Calculated properties

## V2Mn2FeB2 (space group Pmmn)
r2SCAN results
volume: 10.7 Å³/atom

## LiFeO2 (space group P41212)
r2SCAN results
density ρ: 3.45 g/cc
energy relative to competing phases: 14 meV atom⁻¹
cohesive energy of the solid: 4.90 eV per atom
experiment: LiFeO2 (cubic, Fm-3m): density 4.368 g/cm³ (single crystal)

## LiSrLa3FeO8 (space group Amm2)
r²SCAN+U results
volume: 13.1 Å³/atom

## NaMn2F7 (space group C2/c)
PBE results
ΔHf: -2.51 eV per atom

## CoFe4AlO8 (space group R3m)
r²SCAN+U results
density ρ: 4.94 g/cc
energy relative to competing phases: 63 meV atom⁻¹

## BeAl2Te4 (space group I-4)
HSEsol results
volume: 28.0 Å³/atom

## Rb3V(O2)4 (space group I-42m)
r²SCAN+U results
ΔHf: -1.44 eV per atom

## Na3AlP2 (space group Ibam)
r2SCAN results
net magnetization: 0.00 μB/atom

## CsCoO2 (space group I4122)
r²SCAN+U fit to orders, mean field results
Néel temperature in the mean-field approximation from a fit to the energies of magnetic configurations: 1267 K

## CsAgGeF6 (space group P312)
r2SCAN results
calculated band-gap energy: 3.58 eV

## Cs3Ta2Te6 (space group C222)
r2SCAN results
ΔHf: -0.85 eV per atom

## Cs3CoO4 (space group C2/m)
r²SCAN+U results
remark: the magnetic order is undecided
net magnetization: 0.06 μB/atom

## Sr2ReTcO6 (space group R-3)
r2SCAN results
ΔHf: -2.38 eV per atom

## Fe3CuSb12 (space group R-3)
r2SCAN results
volume: 24.1 Å³/atom

## Rb2CuP (space group Cmcm)
PBE results
net magnetization: 0.00 μB/atom

## ordered Cs0.25Li0.75N3 (space group P-4)
r2SCAN results
density ρ: 1.93 g/cc
energy relative to competing phases: 120 meV atom⁻¹
cohesive energy of the solid: 4.02 eV per atom

## RbLu(SeO4)2 (space group P-3m1)
r2SCAN results
net magnetization: 0.00 μB/atom

## RbTlSe2 (space group I4/mcm)
DD-r²SCANH with spin-orbit coupling results
excess of the smallest direct bandgap over the fundamental bandgap at the DD-r2SCANH level: 0.14 eV

## Pu3Ru2In (space group P4/mmm)
PBE results
volume: 21.7 Å³/atom

## LuOI (space group P4/nmm)
r2SCAN results
density ρ: 7.46 g/cc
energy relative to competing phases: 8 meV atom⁻¹
cohesive energy of the solid: 5.72 eV per atom

## Ba2Zr3Ti2O9 (space group P4/mmm)
r2SCAN results
ΔHf: -3.21 eV per atom

## ErB2C2 (space group P4/mbm)
PBE results
volume: 10.0 Å³/atom
experiment: volume 9.97 Å³/atom (diffraction)

## SrBe(OH)4 (space group P21)
r2SCAN results
net magnetization: 0.00 μB/atom

## Ca2Zr2Co3Si3 (space group P4/nmm)
r2SCAN results
remark: the magnetic order is undecided
maximum magnetic moment on an individual atom: 0.40 μ_B
net magnetization: 0.00 T
abs(P(EF)): 0.0 %
energy by which FM order is favored over the best competing order: -1 meV per magnetic atom

## Ca3Co4Ga4 (space group I-43m)
r2SCAN results
net magnetization: 0.00 μB/atom

## Ag2CrReO6 (space group R-3)
r²SCAN+U results
maximum magnetic moment on an individual atom: 2.31 μ_B
net magnetization: 0.00 T
energy by which FM order is favored over the best competing order: -50 meV per magnetic atom

## LiH6AsO6 (space group P31c)
r²SCAN+rVV10 results
calculated band-gap energy: 4.65 eV

## Ag2PtCl6 (space group P-31m)
r2SCAN results
ΔHf: -0.63 eV per atom
experiment: Ag2PtCl6 (Fm-3m): formation enthalpy -527 kJ/mol (single crystal, 298 K)

## GdPd3Si2 (space group Imma)
r2SCAN results
calculated band-gap energy: 0.00 eV

## ScTiPt (space group Pnma)
r2SCAN results
volume: 18.6 Å³/atom

## MgP2O6 (space group I4122)
PBE results
net magnetization: 0.00 μB/atom

## LiLu5Se8 (space group Cm)
r²SCAN+rVV10 results
ΔHf: -2.00 eV per atom